First-principles data

(112̄0)-oriented CoNi surface (P6̄m2), 4.9 Å film by PBEsol → electron work function 4.58 eV
ZrTiN2 (R-3m), (10-10) surface, 4.5 Å film by RPBE → average DOS within approximately ±0.2 eV of the Fermi level 0.436 states/eV per atom
MgZnSiO₄ (Imma), Oᵢ (q = 0), 28-atom cell, from the pure elements by r²SCAN+rVV10 (remark: doubtful: it includes the strain energy of another functional's geometry) → E_form 1.44 eV
Si₃As₄ (P4̄3m) by SCAN → calculated largest gap near EF 0.534 eV, calculated energy gap between occupied and unoccupied states 0.534 eV
(010)-oriented Ag₂CdSn surface (P2₁/m), 7.2 Å film by PET-MAD-S 1.6 (machine-learned potential) → surface energy per unit area 0.65 J/m2
BaAg₂SnSe₄ (I222) by PBE → volume 29.6 Å³ per atom [expt.: volume 27.81 Å³/atom (298 K, diffraction)]
magnesium metagermanate (R32), Oᵢ (q = 0), 40-atom cell, from the pure elements by PBE (remark: doubtful: it includes the strain energy of another functional's geometry) → E_form 2.68 eV
trigonal Te (P3121), (10-11) surface, 11.6 Å film by PET-MAD-S 1.6 (machine-learned potential) → surface energy per unit area 0.49 J/m2
In₃Al₂P₂As₃ (Cm), V_{As} (q = 0) (site 2 of 3), 30-atom cell by PBEsol (remark: doubtful) → total magnetization of the cell 0.333 Bohr magnetons, largest single-site spin moment (m_max) 0.023 Bohr magnetons
Ga2TeSe (R3m), sheet, 2 layers by PBE+rVV10L (remark: doubtful) → valence band maximum below the vacuum level 4.83 eV
Al₃PAs₂ (P3m1) by PET-OMat-S (machine-learned potential) → formation energy from the elements -0.52 eV per atom
(010)-oriented SnGe₄Se₂Te₃ surface (Cm), 6.2 Å film by PBEsol → ⟨dNN⟩ 2.618 Å, vertical distance between the film's topmost and bottommost nuclei 4.257 Å, shortest interatomic distance 2.348 Å
MoCo₂ (Fd3̄m) by PBEsol → average DOS within approximately ±0.4 eV of the Fermi level 1.605 states/eV per atom, spin polarisation near the Fermi level -12.95 %, largest single-site spin moment (m_max) 0.456 Bohr magnetons
Cd₂HgZn₂S₅ (R3m), Oᵢ (q = 0), 30-atom cell, from the pure elements by PBEsol → E_form 0.00 eV
(112̄0)-oriented GeSi₂C₂Sn surface (P3m1), 3.5 Å film by PBE+D3 → calculated band gap 0.53 eV
gallium(III) phosphide (I4̄m2), Se_{P}, under +2.4% of biaxial strain in the (001) plane, 1 in 16 by PBE → substitutional energy 0.66 eV